Crystal; Space group; Case; Theory; Remark; Result; experiment
SrC2N2Se2; C2/c, #15; -1.2% uniaxial strain along [001]; PBEsol; -; "length of lattice vector a 10.41 Å; cell parameter along the b axis 6.703 Å; length of lattice vector c 8.017 Å; density ρ 3.532 g/cm³; average nearest-neighbor distance 1.564 Å; shortest center-to-vertex distance in the C coordination polyhedron 1.188 Å"; -
W3MoO12; P4mm, #99; -; PBE; -; "length of lattice vector a 5.348 Å; length of lattice vector c 8.045 Å; density ρ 6.057 g/cm³; average nearest-neighbor distance 1.831 Å; shortest center-to-vertex distance in the W coordination polyhedron 1.751 Å; largest W–ligand distance in the first coordination shell 1.916 Å"; -
YScAlN3; P3m1; -; PET-MAD-S 1.6 (machine-learned potential); -; atomic volume 11.4 Å³ per atom; -
Fe2Ga3Al3; P2/m, #10; -; PET-OMat-S (machine-learned potential); -; formation energy from the elements -0.28 eV atom⁻¹; -
copper monosulfide; P42/mmc, #131; -; LDA; -; formation energy from the elements -0.26 eV atom⁻¹; CuS (P63/mmc): formation enthalpy = -53.1 kJ/mol (298 K)
Sc2CS; P3m1; -; PBEsol; -; lowest optical phonon frequency at Γ (imaginary shown as negative) 86.26 cm⁻¹; -
AuMnC2O6; R-3, #148; at 20 GPa; PW91; doubtful: the cell isn't fully relaxed; "DOS within ~0.2 eV of EF 0.316 states/eV per atom; near-EF spin polarization 92.82 %; largest on-site spin moment 3.393 μ_B"; -
ZrMoN2; P-6m2, #187; -; PBEsol; -; "DOS within ~0.2 eV of EF 0.257 states/eV per atom; mean Fermi speed 2.571 10⁵ m/s"; -
magnesia; P63/mmc, #194; -; GW (G₀W₀@PBE); -; computed minimum vertical band gap 4.921 eV; MgO (rock salt, Fm-3m): band gap = 7.83 eV
zirconium(IV) sulfide; -; isolated sheet, +0.75% uniaxial strain along a shortest lattice vector; GFN1-xTB (tight binding); -; lowest optical phonon frequency at Γ (imaginary shown as negative) 159.7 cm⁻¹; -
AuCoAs; P-62m, #189; at 5 GPa; PBEsol; -; "length of lattice vector a 7.211 Å; length of lattice vector c 2.889 Å; density ρ 12.67 g/cm³; average nearest-neighbor distance 2.517 Å; largest Co–ligand distance in the first coordination shell 2.889 Å; volume change -3.343 %"; -
CoNiGe4; P4/nmm, #129; -; r2SCAN; -; DOS within ~0.4 eV of EF 0.366 states/eV per atom; -
BaTiO3; Pm-3m; on the lattice of PbTiO3; GW (G₀W₀@PBEsol); -; computed minimum vertical band gap 3.457 eV; unstrained BaTiO3 (Pm-3m): band gap = 3.41 eV (thermal gap from high-temperature equilibrium conductivity (above 600 C), conductivity minimum vs PO2)
AlBN2; Pmm2, #25; at 4.5 GPa; PBE0; -; computed energy gap 4.47 eV; -
WAlN2; P3m1, #156; -; r2SCAN; -; atomic volume 11.1 Å³ per atom; -
β-zinc pyrovanadate; -; on the lattice of Zn2As2O7; PBE; -; directionally averaged hole effective mass (harmonic mean) 2.207 mₑ; -
InSbSeTe2; Imm2, #44; +2.4% biaxial strain in the (001) plane, other dimensions held; PBEsol; -; "DOS within ~0.2 eV of EF 0.458 states/eV per atom; mean biaxial stress (tension positive) 2.540 GPa"; -
CaMg2PBi; P3m1, #156; -; HSE06@PBE; -; computed minimum vertical band gap 1.264 eV; -
Ti2SiGe; C2/m, #12; -3.6% biaxial strain in the (001) plane; PBEsol; -; atomic volume 14.5 Å³ per atom; -
sodium lanthanum titanate; Amm2, #38; -1.2% biaxial strain in the (010) plane; SevenNet-0+D3(BJ) (machine-learned potential); -; atomic volume 11.6 Å³ per atom; -
zirconium germanate; P-4m2, #115; -; r²SCANh; -; computed energy gap 2.19 eV; -
indium monosulfide; P63/mmc, #194; -; HSE06; -; computed energy gap 1.67 eV; InS (Pnnm): band gap = 1.9 eV (single crystal, 300 K, optical measurements)
H2TaNbO6; R-3, #148; -; HSE06@PBE; -; computed minimum vertical band gap 4.478 eV; -
In3Ga2AlN6; Cm, #8; -0.5% uniaxial strain along [001]; PBE; -; directionally averaged hole effective mass (harmonic mean) 0.285 mₑ; -
strontium hafnium selenide; P4mm, #99; -; SevenNet-l3i5+D3(BJ) (machine-learned potential); -; atomic volume 27.9 Å³ per atom; -
Zr2WTiSi4; Pm, #6; -2.4% uniaxial strain along [100]; r2SCAN; -; "length of lattice vector a 4.995 Å; cell parameter along the b axis 3.767 Å; length of lattice vector c 6.705 Å; density ρ 6.935 g/cm³; average nearest-neighbor distance 2.511 Å; shortest center-to-vertex distance in the Si coordination polyhedron 2.392 Å"; -
SnSiCS; -; isolated sheet; rev-vdW-DF2; doubtful; electron affinity 3.92 eV; -
CdZn2O3; Imm2, #44; -; PBE; -; computed minimum vertical band gap 0.148 eV; -
WC-type MoN; P-6m2; -3% biaxial strain in the (0001) plane; PET-OMat-S (machine-learned potential); -; atomic volume 9.8 Å³ per atom; unstrained MoN (P63mc): volume = 10.01 Å³/atom (diffraction)
Pb3CdS4; R-3m, #166; -; PET-MAD-S 1.6 (machine-learned potential); -; atomic volume 25.0 Å³ per atom; -
ZnSnO3; Cm; -; MACE-MPA-0 (machine-learned potential); without LO-TO splitting; highest phonon wavenumber at q = 0 (without LO–TO splitting) 649 cm⁻¹; -
La2FeGaO6; R-3, #148; -; PBE; "not the ground state; doubtful"; CBM effective mass 3.61 mₑ; -